Calculated properties

In the lab, BaLi2GeSe4 (I-42m) shows a band gap of 2.4 eV (powder). At the derived from HSE06 and from r2SCAN's bands fitted to HSE06's (with spin-orbit coupling) level, BaLi2GeSe4 in I-42m (temperature: 300, bands: hse06, carriers: holes, doping: 19) shows a calculated band gap including spin-orbit coupling of 2.26 eV. According to DFT (r2SCAN), FeZnGaGe in P42nm has an atomic volume of 15.3 Å3/atom. At the vdW-DF-cx level, Na5Ca2LaN2 in R-3m shows an atomic volume of 29.2 Å3/atom. At the hybrid DFT (HSE06) level, Mo2WTiO8 in Cmc21 shows an E_form of -2.16 eV per atom. At the DFT (r2SCAN) level, SnFe8 in R-3 shows a crystal density of 8.26 g/cm3, a formation energy ΔE_cp relative to the most competing phases of 24 meV per atom, a crystal binding energy relative to isolated atoms of 4.49 eV per atom and a DOS at the Fermi level of 0.51 per eV per atom. According to DFT (r2SCAN), Mg3Al2Si6O18 in Cccm has a net magnetic moment μ of 0.00 Bohr magnetons per atom. Experiment gives MnO2 (P42/mnm) a volume of 9.21 Å³/atom (diffraction). According to hybrid DFT (HSE06), MnO2 in Pbcn has an atomic volume of 9.0 Å3/atom. According to hybrid DFT (HSE06), ordered ZnGe0.5Si0.5N2 in I-4 has a net magnetic moment μ of 0.00 Bohr magnetons per atom. According to DFT (r2SCAN), the (102) facet of AlGaZnGeN4 in I-4 has a surface energy of 2.18 J m-2. At the r2SCAN, from the Fermi surface level, CsCl-type AlRu shows a mean plasma frequency of 8.03 eV. At the r2SCAN+U level, CrGaF6 in R32 shows a bulk elastic modulus of 43 GPa. As measured, CsGeCl3 (hexagonal) has a density of 3.15 g/cm³ (298 K). At the r2SCAN+rVV10 level, CsGeCl3 in P21/c shows a crystal density of 3.22 g/cm3, a formation energy ΔE_cp relative to the most competing phases of 11 meV per atom and a crystal binding energy relative to isolated atoms of 3.34 eV per atom. According to DFT (r2SCAN), ScGd3O6 in Cmc21 has a degree of cancellation of the positive thermal expansivity contribution by negative-γ phonon modes at T = 300 K (r2SCAN meta-GGA) of 0.00 % and a mean linear thermal expansion coefficient at 300 K within the full quasi-harmonic approximation (r2SCAN) of 9.2 ppm/°C. At the DFT (r2SCAN) level, Be2LiBS4 in I-4 shows a bulk elastic modulus of 89 GPa. Experiment gives LiH (Fm-3m) a volume of 8.45 Å³/atom (diffraction). At the DFT (r2SCAN) level, LiH in P63/mmc shows an atomic volume of 9.3 Å3/atom. At the phonons at Γ and the response to a field (r2SCAN+rVV10) level, PtGeTe in Pca21 (temperature: 600, bands: hse06, carriers: holes, doping: 19) shows a DC dielectric constant specified in the AMSET settings of 31.0 and an effective PO phonon energy ħω_PO of 24 meV. At the hybrid DFT (HSE06) level, USr2BaO6 in Pc shows a net magnetic moment μ of 0.00 Bohr magnetons per atom. At the DFT (r2SCAN) level, HfZrRuTe in P4/nmm shows a net magnetic moment μ of 0.00 Bohr magnetons per atom. At the DFT (r2SCAN) level, the (10-2) surface of Pt5SbSe3 in Pc shows a surface energy of 0.75 J m-2. According to r2SCAN+U with independent particles and r2SCAN+U's gap, CuBaO2 in P3121 has a spread of the absorption onset energy E_onset between polarisations of 0.41 eV, an ε_∞ (IPA) of 6.18, an α(589 nm) of 11.88 per μm and a maximum theoretical power conversion efficiency (PCE) of a solar absorber layer 50 nm thick of 11.0 %. At the r2SCAN+rVV10 level, ordered Ga0.5Al0.5Sb in R3m (temperature: 300) shows a largest principal value of the r2SCAN BTE lattice thermal conductivity tensor at 300 K of 41.19 W/mK, a Tr(κ_L)/3 of the isotopically pure material at 300 K (BTE, r2SCAN functional) of 41.02 W/mK, a fractional four-phonon contribution to the inverse lifetime of heat-carrying phonons at 300 K from Boltzmann transport theory at the r2SCAN level of 19.0 %, a phonon mean free path at 50% cumulative lattice thermal conductivity at 300 K (BTE, r2SCAN) of 830.2 nm, an a-axis lattice thermal conductivity at 300 K (r2SCAN, phonon BTE) of 41.19 W/mK and a phonon thermal conductivity along b at 300 K from r²SCAN Boltzmann transport calculations of 41.19 W/mK. At the DFT (r2SCAN) level, the (111) surface of AgAu2Ge2Si3P6 in I-42m (remark: may be polar) shows a surface energy of 0.97 J m-2. At the DFT (r2SCAN) level, Ti2Hf2Cu3Li5O12 in C2 shows a calculated energy band gap of 1.89 eV. According to DFT (r2SCAN), Zn2VN3 in Cmc21 (temperature: 300, carriers: electrons, doping: 19) has an AMSET n-type PF_best/PF_worst at 300 K and the optimal doping for the best axis of 1.5, a zT_max (n-type, 300 K, assumed κ_lat) of 0.20, a conduction-band deformation potential of 0.8 eV, an ε_∞ (AMSET input) of 8.1, a DC dielectric constant specified in the AMSET settings of 16.3 and an effective PO phonon energy ħω_PO of 67 meV. According to r2SCAN+rVV10, SnIn22ZnO32 in P-42m has a shear modulus μ of 36 GPa and a Young modulus of 100 GPa. At the DFT (r2SCAN) level, the (11-6) facet of BiLa9P6S2 in P2/m shows a vacuum work function of 3.01 eV. At the r2SCAN+U level, CrPdLiO4 in Imma shows an E_form of -1.47 eV per atom. According to the Boltzmann equation for a metal (r2SCAN, scaled by Ziman's formula, with PBEsol's spin-orbit correction), Ti2HfB6 in P6/mmm has a phonon contribution to the electrical resistivity at 77 K (Ziman formula) of 0.31 μΩ cm. According to DFT (r2SCAN), the (101) facet of GaAuMg4Si in P4/mmm has a surface energy of 0.75 J m-2. According to hybrid DFT (HSE06), W4Ni3S8Br6 in P312 has a calculated energy band gap of 1.97 eV. At the DFT (PBEsol) level, CaSc4B4ON2 in P-3m1 shows a bulk elastic modulus of 175 GPa. According to DFT (r2SCAN), braggite (Pt3PdS4) has a crystal density of 9.92 g/cm3, a formation energy ΔE_cp relative to the most competing phases of 23 meV per atom and a crystal binding energy relative to isolated atoms of 4.62 eV per atom.